Simulation summary

| Compound | Symmetry | Case | Functional | Remark | Result | lab value |
|---|---|---|---|---|---|---|
| Ni6AuAg3InSn | P3m1 | - | r2SCAN | - | cell volume per atom 15.9 Å3/atom | - |
| Ca5Sb3 | P63/mcm | In substituting for Sb, 1 in 12 | HSE12s | - | density of states within about 0.4 eV of the Fermi energy 0.226 states/eV per atom | - |
| UPTe | I4/mmm | - | PBEsol | - | unit cell dimension a 4.013 Å; lattice parameter c 16.50 Å | a = 4.1, c = 17.026 Å (powder, X-ray diffraction) |
| Sr2Sc2Bi2S | I4/mmm | - | r2SCAN+SOC | - | density of states within about 0.4 eV of the Fermi energy 0.937 states/eV per atom | - |
| RuLa2LiO6 | P21/c, #14 | neutral hydrogen at an interstitial site (H_{i}), 40-atom simulation cell, with respect to the elemental phases | r2SCAN+D3(BJ) | not the ground state; doubtful: it includes the strain energy of another functional's geometry | energy of formation -0.08 eV | - |
| Y5SiSe4 | I4/m, #87 | neutral selenium interstitial (Se_{i}), 30-atom simulation cell, with respect to the elemental phases | PBEsol | - | energy of formation 1.99 eV | - |
| Sn3HgSbAs | P21/m, #11 | - | MACE-MPA-0 (machine-learned potential) | without LO-TO splitting | highest optical phonon frequency at Γ 123 cm^-1 | - |
| Zr5CSb3 | P63/mcm, #193 | titanium substitutional on zirconium (Ti_{Zr}) (17-fold site), sublattice concentration 1/20 | r2SCAN | - | unit cell dimension a 8.399 Å; lattice parameter c 5.862 Å; mean distance between the dopant and its 2 nearest neighbours 2.096 Å; change in cell volume per atom -0.328 % | - |
| GdNaSe2 | R-3m, #166 | (11-20) surface, d_slab = 8.3 Å | PBEsol | - | net magnetization 1.75 Bohr magnetons per atom | - |
| Hf3Se4Te2 | C2/m | neutral Se interstitial, 27-atom cell, from the pure elements | r2SCAN+rVV10 | doubtful: it includes the strain energy of another functional's geometry | energy of formation 1.53 eV | - |
| NbTi4CN4 | R3m, #160 | neutral niobium monovacancy (V_{Nb}), 40-atom simulation cell, with respect to the elemental phases | r2SCAN | doubtful | energy of formation 1.17 eV | - |
| NiPd2 | Immm, #71 | (001) surface, d_slab = 12.2 Å | r2SCAN+rVV10 | doubtful: it includes the strain energy of another functional's geometry | surface energy per unit area 2.14 J/m² | - |
| Al3La12Mg | P4/mmm, #123 | neutral magnesium-on-lanthanum antisite defect (Mg_{La}) (site 1 of 5), 32-atom simulation cell, with respect to the elemental phases | r2SCAN | - | energy of formation -0.16 eV | - |
| In2PSb | I-42d, #122 | (110) surface, d_slab = 8.8 Å | HISS | - | calculated energy band gap 1.82 eV | - |
| In3Ir | Cmcm, #63 | (010) surface, d_slab = 9.6 Å | r2SCAN | - | electron work function 4.03 eV | - |
| MnAl | P4/mmm | - | LDA | - | density of states within about 0.4 eV of the Fermi energy 0.683 states/eV per atom; spin polarisation in the vicinity of the Fermi level -32.06 %; largest atomic spin magnetic moment 2.137 Bohr magnetons | MnAl (τ, P4/mmm): ordered moment = 1.94 μB (for Mn) |
| Al4Cu4WTa3 | Cm, #8 | zirconium substitutional on tantalum (Zr_{Ta}) (next to 5 Al, 7 Cu, 3 Ta and 1 W), 11.1% Zr substitution | r2SCAN | - | unit cell dimension a 8.488 Å; unit cell dimension b 5.016 Å; lattice parameter c 8.021 Å; mean distance between the dopant and its 16 nearest neighbours 2.957 Å; change in cell volume per atom 1.017 % | - |
| NiMnN2 | I-42d, #122 | (110) surface, d_slab = 9.0 Å | r2SCAN | - | density of states within about 0.2 eV of the Fermi energy 0.636 states/eV per atom | - |
| SrScCuTe3 | P21/m | (010) surface, 6.3 Å film | HSEsol | - | calculated energy band gap 1.23 eV | - |
| W4BaO12 | Im-3m, #229 | tin substitutional on tungsten (Sn_{W}), sublattice concentration 1/8 | HSE06 | doubtful: it includes the strain energy of another functional's geometry | substitutional energy 2.14 eV | - |
| VTaB4 | P6/mmm, #191 | (11-20) surface, d_slab = 6.1 Å | optPBE-vdW | - | density of states within about 0.2 eV of the Fermi energy 0.270 states/eV per atom | - |
| GaNb2N | P63/mmc, #194 | - | PET-OMAD-S (machine-learned potential) | - | E_form -0.83 eV atom⁻¹ | - |
| Cu2MgO4 | I41/amd, #141 | neutral fluorine at an interstitial site (F_{i}), 28 atoms per supercell | HISS | - | calculated largest Eg near the Fermi energy 2.749 eV; calculated ε(lowest unoccupied) − ε(highest occupied) 2.749 eV; total magnetic moment per cell 1 Bohr magnetons; largest atomic spin magnetic moment 0.741 Bohr magnetons | - |
| Sn3InTi12 | Pmmm, #47 | neutral titanium monovacancy (V_{Ti}) (site 4 of 5), 32-atom simulation cell, with respect to the elemental phases | SCAN+rVV10 | doubtful: it includes the strain energy of another functional's geometry | energy of formation 1.98 eV | - |
| V2Si2O7 | C2/m, #12 | - | HSE06 | doubtful | calculated largest Eg near the Fermi energy 2.808 eV | - |
| Ni3Fe2Mn | Amm2, #38 | (110) surface, d_slab = 3.7 Å | HSE06 | - | density of states within about 0.2 eV of the Fermi energy 0.179 states/eV per atom; spin polarisation in the vicinity of the Fermi level 5.15 %; largest atomic spin magnetic moment 4.198 Bohr magnetons | - |
| Mo3VGe5Si3 | Pm, #6 | neutral vanadium-on-molybdenum antisite defect (site 1 of 3), 24-atom simulation cell, with respect to the elemental phases | PBEsol | - | energy of formation 0.27 eV | - |
| Sc5Te4 | I4/m, #87 | - | r2SCAN | - | density of states within about 0.4 eV of the Fermi energy 1.029 states/eV per atom | - |
| CuAu2Ta | P4mm, #99 | - | rev-vdW-DF2 | - | density of states within about 0.2 eV of the Fermi energy 0.623 states/eV per atom; ⟨vF⟩ 4.637 10⁵ m/s | - |
| Pb7S5Se2 | P-1, #2 | - | HISS+SOC | - | calculated largest Eg near the Fermi energy 0.443 eV; calculated ε(lowest unoccupied) − ε(highest occupied) 0.443 eV | - |
| CsCaBr3 | Cmcm | (110) surface, 12.4 Å film | r2SCAN+D3(BJ) | - | surface energy per unit area 0.34 J/m² | - |
| WPd3 | Fmmm | - | LDA | - | density of states within about 0.4 eV of the Fermi energy 0.665 states/eV per atom | - |